First-principles data

compound & method & ΔHf [eV atom⁻¹] & measured \\
\hline
alpha-sodium alanate & r2SCAN & -0.2 & formation enthalpy = -113 kJ/mol, or -0.1952 eV/atom \\